Task: estimate the PBEsol+DMFT at 600 K, paramagnetic result for double perovskite RuLuSr$_2$O$_6$ (double counting: following, kelvin: 600).
Answer: DMFT gap in the paramagnetic phase 1.3 eV, max. long-lived local moment m$_z$ (DMFT, PM phase) 2.41 μ_B and largest instantaneous local magnetic moment along one axis from DMFT 2.71 μ_B

Task: estimate the r2SCAN+DMFT at 600 K, paramagnetic result for spinel nickel orthogermanate (double counting: following, kelvin: 600).
Answer: DMFT gap in the paramagnetic phase 4.4 eV, max. long-lived local moment m$_z$ (DMFT, PM phase) 1.88 μ_B and largest instantaneous local magnetic moment along one axis from DMFT 1.91 μ_B

Task: estimate the PBEsol+DMFT at 600 K, paramagnetic result for ZnCoFe4O8 in F-43m (double counting: following, kelvin: 600).
Answer: DMFT gap in the paramagnetic phase 4.3 eV, max. long-lived local moment m$_z$ (DMFT, PM phase) 4.74 μ_B and largest instantaneous local magnetic moment along one axis from DMFT 4.76 μ_B
Measurements on ZnCoFe4O8 (alloy, Fd-3m) find a band gap of 1.31 eV (diffuse reflectance).

Task: estimate the r2SCAN+DMFT at 600 K, paramagnetic result for Sr4Nb3O10 in I4/mmm (double counting: following, kelvin: 600).
Answer: DMFT gap in the paramagnetic phase 0.0 eV and DMFT mass enhancement 1.25